DFT results

When the (010) surface of Ga3Al2N2Sb3 in Cm (3.8 Å film) is calculated with HSE06 hybrid DFT, the calculated lowest direct band-gap energy E_dir is 2.253 eV.
When monoclinic yttrium scandium telluride (YScTe3) in #11 is calculated with HSE06 hybrid DFT, the calculated lowest direct band-gap energy E_dir is 1.177 eV.
When a (110) film of ZrO2 (about 7 Å thick) is calculated with HSE06@PBE, the calculated lowest direct band-gap energy E_dir is 5.213 eV.
When the (100) facet of orthorhombic cadmium selenide (CdSe) in #59 (thickness t = 8.6 Å) is calculated with DFT (PBEsol), the calculated lowest direct band-gap energy E_dir is 1.430 eV. In experiments on bulk CdSe (hexagonal, P63mc), the band gap is 1.7 eV.
When the (010) surface of BaAuBiSe3 in P21/m (4.2 Å film) is calculated with HSE06 hybrid DFT (remark: doubtful: the cells may differ in a second way, such as a distortion that only some of them made, so their differences needn't come from the stated change), the calculated lowest direct band-gap energy E_dir is 2.186 eV.
When tetragonal Pb2SSe(101) surface in #141 (thickness t = 10.7 Å) is calculated with HSEsol, the calculated lowest direct band-gap energy E_dir is 1.534 eV. When bulk PbS0.5Se0.5 (alloy, Fm-3m) is measured, the band gap is 0.33 eV (300 K).
When trigonal ScRbGeCl6 in #149 is calculated with HSE06 hybrid DFT, the calculated lowest direct band-gap energy E_dir is 4.423 eV.
We ran HSE06 hybrid DFT on hexagonal strontium palladium telluride (SrPdTe) in #187 (remark: doubtful) and found that its calculated lowest direct band-gap energy E_dir is 0.501 eV.
When CsLiI2 in Immm is calculated with HSE06 hybrid DFT, the calculated lowest direct band-gap energy E_dir is 4.868 eV.
When the (11-20) surface of KIrSe2 in R-3m (9.7 Å film) is calculated with N12-SX, the calculated lowest direct band-gap energy E_dir is 1.143 eV.
We ran HISS on a (10-10)-oriented film of Na3Sr3Sb2Bi (≈14-Å-thick layer with the outermost Sr substituted by Ba, indices in the ordered crystal's lattice basis) and found that its calculated lowest direct band-gap energy E_dir is 1.012 eV.
We ran DFT (PBEsol) on a (100)-oriented film of yttrium aluminum oxide (YAl3O6) (≈10-Å-thick layer with the outermost Al substituted by Sc, indices in the ordered crystal's lattice basis) and found that its calculated lowest direct band-gap energy E_dir is 1.350 eV.
We ran rVV10 on a sheet of ZrSSe in Pmn21 (5 layers) and found that its calculated lowest direct band-gap energy E_dir is 0.585 eV.
When orthorhombic calcium tin oxide (CaSn2O3) in #62 is calculated with DFT-LDA, the calculated lowest direct band-gap energy E_dir is 1.602 eV.
We ran HISS+SOC on a two-dimensional (2D) nanosheet of hexagonal tungsten ditelluride (WTe2) in #187 (3 monolayers) and found that its calculated lowest direct band-gap energy E_dir is 1.036 eV.
We ran r2SCAN+D3(BJ) on a two-dimensional (2D) nanosheet of hexagonal In2TeSe in #186 (2 monolayers) and found that its calculated lowest direct band-gap energy E_dir is 1.236 eV.